First-principles data

1. cubic germanium monosulfide [Fm-3m, no. 225]: PBEsol Hill-averaged shear modulus GH 54.05 GPa, E_Hill 129.8 GPa, C11 199.7 GPa, C12 8.58 GPa, C44 36.20 GPa, Hill-averaged Poisson ratio 0.201
2. wurtzite MgTe [P63mc]: PBE atomic volume 35.0 A^3/atom; vs expt.: volume = 32.42 Å³/atom (diffraction)
3. rock-salt CsCl [Fm-3m], at 2 GPa: r2SCAN (remark: without LO-TO splitting) highest-frequency Γ mode without LO–TO splitting 129 cm^-1; vs expt.: CsCl (Pm-3m): highest zone-centre phonon = 101 cm⁻¹ (film, far-infrared transmission)
4. BST50 [P4/mmm, no. 123]: GW (G₀W₀@PBE) computed band-gap energy 3.22 eV; vs expt.: Ba0.5Sr0.5TiO3 (alloy, Pm-3m): optical gap = 3.2 eV (film, spin-coated at 8000 rpm on Si(100), annealed 850 C, reflectance Tauc plot)
5. PdPt4Ni3 [P4mm, no. 99]: PET-OMat-S (machine-learned potential) Hill-averaged shear modulus GH 72.97 GPa, E_Hill 196.5 GPa, C11 288.1 GPa, C12 181.8 GPa, C13 179.9 GPa, C33 259.8 GPa
6. rock-salt germanium selenide: SevenNet-l3i5 (machine-learned potential) atomic volume 23.0 A^3/atom; vs expt.: GeSe (Pnma): volume = 22.57 Å³/atom (diffraction)
7. AuBiTe2 [P3m1, no. 156]: PBEsol atomic volume 35.5 A^3/atom
8. WTaTe4 [P-3m1, no. 164]: LDA E_form -0.13 eV per atom
9. BaPb3 [R-3m, no. 166], +2% uniaxial deformation along [0001]: LDA near-Fermi-level density of states (DOS, window half-width ≈ 0.4 eV) 0.481 states/eV per atom, energy difference ΔE with respect to the unstrained lattice 2.423 meV/atom, σ_uniaxial (tensile > 0) 1.248 GPa
10. Cs2MnSnTe4 [Fddd, no. 70]: BLYP magnetization M 0.62 μB/atom
11. VSe2, sheet, +1% uniaxial strain along a shortest lattice vector: PBEsol (remark: not the ground state; doubtful) magnetization M 0.10 μB/atom
12. Ba3Ti2O7 [Fmm2, no. 42]: r2SCAN E_form -3.37 eV per atom
13. willemite-II silicon nitride: LAK energy per atom referenced to the P63/m structure 115.7 meV/atom
14. Ba2Ag2PBi [P-6m2, no. 187], biaxial ε∥ = -1.5%, (11-20) plane: PBEsol ε⊥ (normal to the (11-20) plane) 1.095 %
15. gallium antimonide, biaxial ε∥ = +2.4%, (110) plane: MACE-MPA-0+D3(BJ) (machine-learned potential) atomic volume 29.7 A^3/atom
16. HfVO4 [Pc, no. 7]: MACE-MPA-0 (machine-learned potential) atomic volume 11.0 A^3/atom
17. AlInSeTe2, ultrathin sheet: PW91 (remark: doubtful) WF 5.13 eV
18. Zr4MgAlC2 [P-6m2, no. 187]: PET-OMat-S (machine-learned potential) softest optical mode frequency at q = 0 (negative if unstable) 49.38 cm^-1
19. TaNbMoP3 [R3, no. 146]: PBEsol atomic volume 15.0 A^3/atom
20. cubic aluminum nitride [F-43m, no. 216], ε_biax = +2% in the (111) plane, all other strains zero: WC electron effective mass m* 0.36 m_0
21. Cs2HgSe2 [Pbam, no. 55]: PBEsol computed band-gap energy 1.86 eV; vs expt.: optical gap = 3.0 eV (at an unstated temperature, by diffuse reflectance, on a powder)
22. SnGe [F-43m]: PBEsol atomic volume 28.5 A^3/atom
23. 4H-silicon carbide, ε_biax = -4.5% in the (0001) plane, all other strains zero: HSE06@PBE computed minimum direct band gap 4.221 eV; vs expt.: unstrained SiC (3C, F-43m): smallest direct gap = 6.0 eV (298 K)
24. PZT 50/50 [Pmm2, no. 25]: r²SCAN+rVV10 (remark: doubtful) hole effective mass mh* harmonically averaged over directions 0.578 m_0